Compound & Space group & Case & Theory & Remark & Result & experiment \\
\hline
AgAuNiIn & P3m1 & - & PBEsol & - & ΔE$_{f}$ 0.11 eV per atom & - \\
monoclinic Sc$_{4}$SiO$_{8}$ & C2/m & - & MACE-MPA-0 (machine-learned potential) & - & compression modulus 126 GPa & - \\
MgYPd4SnPb & C2/m & - & r2SCAN & - & cell length a 15.73 Å; length of lattice vector b 4.684 Å; lattice constant c 8.178 Å; volumetric mass density 9.663 g/cm^3; average nearest-neighbor distance 2.777 Å; interaxial angle β in the conventional cell 99.55 ° & - \\
monoclinic Fe$_{2}$S$_{3}$N & C2/m & 0% unlike-species pairs, C2/m ordering & PET-OMat-S (machine-learned potential) & - & ΔE$_{f}$ -0.15 eV per atom & - \\
CsRb2BiO4 & I-42m & - & r2SCAN & - & ΔE$_{f}$ -1.39 eV per atom & - \\
orthorhombic ZrCu$_{2}$Cs$_{2}$Te$_{4}$ & C222 & -2.25% isotropic strain within the (001) plane & WC & - & strain energy E$_{s}$ 6.132 meV per atom; mean in-plane stress (negative in compression) -1.470 GPa & - \\
orthorhombic Hf$_{3}$B$_{4}$ & Immm & under an applied pressure of 10 GPa & r²SCAN+SOC & - & density of states within about 0.2 eV of the Fermi energy 0.325 states/eV per atom & - \\
beta-Mn-type Al$_{2}$Mo$_{3}$C & - & under uniaxial strain of -1.6% in the [111] direction & PBEsol & - & density of states within about 0.4 eV of the Fermi energy 0.656 states/eV per atom; strain energy E$_{s}$ 3.587 meV per atom; σ$_{uniaxial}$ (tensile > 0) -5.506 GPa & - \\
alpha-B$_{2}$O$_{3}$ & - & P31 starting geometry & PBEsol & - & ΔE$_{f}$ -2.45 eV per atom & formation enthalpy -1273.6 kJ/mol (B2O3-I (hexagonal)) \\
MgLaYAl & P4/nmm & - & MACE-MPA-0 (machine-learned potential) & - & volume 27.3 Å3/atom & - \\
cubic CaH$_{2}$ & Fm-3m & - & LDA & - & ΔE$_{f}$ -0.68 eV per atom & CaH2 (orthorhombic, Pnma): formation enthalpy -181.5 kJ/mol \\
SnPbSe2 & - & sheet & PBEsol+D3(BJ) & doubtful & CBM depth below vacuum 4.21 eV & - \\
monoclinic ZnSnPb$_{2}$S$_{4}$ & Pm & - & HSE06 & - & average electron effective mass 0.52 m0 & - \\
rhombohedral LiF$_{2}$H & R-3m & - & PET-MAD-S 1.6 (machine-learned potential) & - & ΔE$_{f}$ -2.46 eV per atom & formation enthalpy -942.5 kJ/mol, or -2.442 eV/atom (298.15 K, National Bureau of Standards evaluation of thermochemical data) \\
rhombohedral Zr$_{6}$CSn & R-3 & - & HSE06 & - & volume 21.0 Å3/atom & - \\
Ta3Nb3Pt2 & Pmm2 & - & LDA & - & volume 16.6 Å3/atom & - \\